compound  symmetry  system  functional  result  observed
LaPdSi  I41md, no. 109  Gd_La, doped with 10% gadolinium  DFT (PBEsol)  unit-cell edge length a 4.212 Å; unit-cell edge length c 14.54 Å; mean distance between the dopant and its 12 nearest neighbours 3.172 Å; per-atom volume change ΔV/V0 -0.843 %  -
Cu5Al11  P4mm, no. 99  Pt_Cu (site 2 of 5), doped with 20% platinum  r2SCAN meta-GGA  unit-cell edge length a 3.878 Å; unit-cell edge length c 15.31 Å; mean distance between the dopant and its 12 nearest neighbours 2.763 Å; per-atom volume change ΔV/V0 0.143 %  -
A15 V3Sn  -  -  r2SCAN meta-GGA  unit-cell edge length a 4.935 Å  a = 4.96 Å (X-ray diffraction)
Sr4Au3Bi  I4/mmm, no. 139  -  r2SCAN meta-GGA  unit-cell edge length a 5.532 Å; unit-cell edge length c 15.51 Å  -
Y2S2Te  Immm, no. 71  -  HSE06 hybrid DFT  unit-cell edge length a 4.190 Å; unit-cell parameter b 5.341 Å; unit-cell edge length c 13.49 Å; mass per unit volume 4.066 g/cc; mean nearest-neighbour (NN) spacing 2.790 Å; mean separation ⟨d⟩ between sulfur and its 4 closest neighbors 2.722 Å  -
CdSbSe2I  C2/m  -  r2SCAN meta-GGA  unit-cell edge length a 13.75 Å; unit-cell parameter b 4.138 Å; unit-cell edge length c 10.45 Å  -
K2NiF4-type Sr2MoO4  -  -  r2SCAN meta-GGA  unit-cell edge length a 3.900 Å; unit-cell edge length c 12.89 Å; mass per unit volume 5.678 g/cc; mean nearest-neighbour (NN) spacing 2.130 Å; mean separation ⟨d⟩ between molybdenum and its 6 closest neighbors 2.001 Å  a = 3.92, c = 12.84 Å (K2MgF4 type)
PdTl2F6  Fm-3m, no. 225  Sn_Tl, 1 in every 8 substituted  DFT (PBEsol)  unit-cell edge length a 8.541 Å; per-atom volume change ΔV/V0 0.342 %  -
Ga8Ge  C2/m, no. 12  -  DFT (PBEsol)  unit-cell edge length a 2.772 Å; unit-cell parameter b 15.57 Å; unit-cell edge length c 7.549 Å  -
tetradymite-type Bi2Se2Te  -  -  r²SCAN+D3(BJ)  unit-cell edge length a 4.234 Å; unit-cell edge length c 29.97 Å  a = 4.183, c = 29.137 Å (diffraction)
CdGa6N2P5  C2, no. 5  large pair separation  r2SCAN meta-GGA  unit-cell edge length a 5.196 Å; unit-cell parameter b 37.18 Å; unit-cell edge length c 5.197 Å; shortest Cd···Cd pair distance d_min 6.053 Å  -
BaMnPF  P4/nmm, no. 129  -  DFT (PBEsol)  unit-cell edge length a 3.947 Å; unit-cell edge length c 9.342 Å  a = 4.179, c = 9.504 Å (293 K, diffraction)